DFT results

With DFT-PBEsol, we obtain for ScInCS (P2/m) (+0.5% uniaxial strain along [001]) a volume of 15.7 Å³/atom.
With rSCAN, we obtain for PdPt3Si4 (Cm) a density of states within about 0.4 eV of the Fermi level of 0.236 states/eV per atom.
Calculations on Cs2NaVI6 (P-3m1) (+3% shear strain between [1-100] and [0001]) with DFT-PBEsol yield a spin polarisation near the Fermi level of 100 %, a largest spin moment on one atom of 1.930 μB, an energy relative to the unstrained cell of 0.195 meV/atom and a shear stress of 0.051 GPa.
With HISS, we obtain for Sr2IrRhZn4 (Amm2) (+3.38% shear strain between [001] and [100]) a calculated band gap of 0.00 eV.
With optB88-vdW, we obtain for CoAlCl6 (C2/m) a formation energy of -1.55 eV/atom.
With DFT-r2SCAN, we obtain for Fe2B (I4/mcm) (spins parallel) (remark: doubtful) a volume of 9.1 Å³/atom. Experiment gives Fe2B (I4/mcm) a volume of 9.24 Å³/atom (diffraction).
With DFT-PBEsol, we obtain for Fe3Au5 (P2/m) (remark: not the ground state) a magnetic moment of 0.00 μB/atom.
Calculations on Dy2CuGa (P4/mmm) (-2.25% uniaxial strain along [001], other dimensions held) with DFT-PBEsol (remark: not the ground state) yield a density of states within about 0.2 eV of the Fermi level of 4.767 states/eV per atom, a mean Fermi velocity of 0.591 10⁵ m/s, a spin polarisation near the Fermi level of -84.90 %, a largest spin moment on one atom of 4.682 μB, an energy relative to the unstrained cell of 2.862 meV/atom and a uniaxial stress, positive in tension of -2.025 GPa.
Calculations on CoPt6Ni5 (Cmmm) with PET-OMat-S (machine-learned potential) yield a shear modulus (Hill average) of 88.07 GPa, a Young's modulus (Hill average) of 231.2 GPa, a Poisson's ratio (Hill average) of 0.313, a longitudinal speed of sound in a polycrystal of 4.523 km/s, a transverse speed of sound in a polycrystal of 2.361 km/s and an elastic Debye temperature of 331.6 K.
With SevenNet-l3i5 (machine-learned potential), we obtain for Mg2Zr2PdAuIn2 (P-4m2) a volume of 20.2 Å³/atom.
Calculations on Mg2Zn5S5Se2 (Cm) with DFT-r2SCAN yield an onset of strong absorption (10 per μm) of 3.937 eV, a reflectance at 589 nm of 17.67 %, a refractive index at 589 nm of 2.450, an extinction coefficient at 589 nm of 0.000, a refractive index at 193 nm of 2.572 and an extinction coefficient at 193 nm of 2.054.
Calculations on NaAuTe2 (C2/m) (+2% biaxial strain in the (001) plane) with PET-OMat-S (machine-learned potential) yield a volume of 33.6 Å³/atom.